Simulation summary

rhombohedral Au2BiSe (R-3m) was studied in r2SCAN, where its atomic volume equals 22.9 Å3/atom.
trigonal Mg3Cd2HgSe6 (P3m1) was studied in PBEsol, where its mh* (harmonic average over directions) equals 0.296 m_0.
triclinic ordered PdTe0.5Se0.5S (P1) (P1 ordering, 56% unlike pairs) was studied in PBEsol, where its theoretical density equals 6.266 g cm⁻³ and its average nearest-neighbor distance equals 2.329 Å.
rhombohedral LiBaPb3B3N6 (R-3m) was studied in PET-MAD-S 1.6 (machine-learned potential), where its atomic volume equals 15.3 Å3/atom.
Within HSE03, tetragonal CuInSb (I4mm) is found to have a D(E) averaged from about 0.2 eV below to about 0.2 eV above EF of 0.336 states/eV per atom.
Within BEEF-vdW, monoclinic CuAu2Sn4 (C2/m) is found to have a D(E) averaged from about 0.2 eV below to about 0.2 eV above EF of 0.349 states/eV per atom.
Gd2BiO2 (I4/mmm) was studied in HSE12s, where its calculated band gap equals 0.00 eV.
Within SCAN, cubic Cd3SbCl3 (Pm-3m) is found to have a calculated band gap of 0.00 eV.
Within LC-ωPBE, monoclinic Ga6As3P2Sb (Cm) (uniaxial ε_[001] = +3%, ε⊥ = 0) is found to have a calculated minimum vertical band gap of 5.136 eV and a median energy of optical transitions of 8.928 eV.
Within PBEsol, tetragonal Sc4RuCo (P4/mmm) (+0.5% isotropic strain within the (001) plane) is found to have an out-of-plane strain ε⊥ for the (001) orientation of -0.540 %.
Within BEEF-vdW, Ru4CoNi3 (Imm2) is found to have a net spin moment of 0.14 Bohr magnetons per atom.
WPd3Cu2 (P4/mmm) (+2% biaxial strain in the (001) plane) was studied in r2SCAN+SOC, where its D(E) averaged from about 0.2 eV below to about 0.2 eV above EF equals 0.503 states/eV per atom, its energy relative to the unstrained structure equals 4.932 meV/atom and its average of the two in-plane principal stresses (tension taken as positive) equals 2.817 GPa.
Sr2Ta2O7 (C2/m) was studied in r2SCAN (remark: doubtful), where its effective mass of electrons equals 2.06 m_0.
Within r2SCAN+rVV10, tetragonal potassium cobalt fluoride (KCoF3) (P4/mmm) (uniaxial [001] strain of +1.5%) is found to have a D(E) averaged from about 0.4 eV below to about 0.4 eV above EF of 0.688 states/eV per atom and a maximum site-projected spin moment of 2.733 μB. In experiments on unstrained KCoF3 (P4/mmm), the ordered moment is 3.33 μB (powder, for Co, neutron diffraction).
rhombohedral IrCuNi2Al4 (R-3m) was studied in r2SCAN, where its theoretical density equals 7.982 g cm⁻³, its average nearest-neighbor distance equals 2.525 Å, its a-axis lattice constant equals 4.135 Å, its lattice constant c equals 20.27 Å and its avg. NN distance at the Cu site (8 neighbors) equals 2.524 Å.
Within PBEsol, monoclinic zinc tungstate (-1% isotropic strain within the (010) plane) is found to have an energy relative to the unstrained structure of 1.926 meV/atom and an average of the two in-plane principal stresses (tension taken as positive) of -2.598 GPa.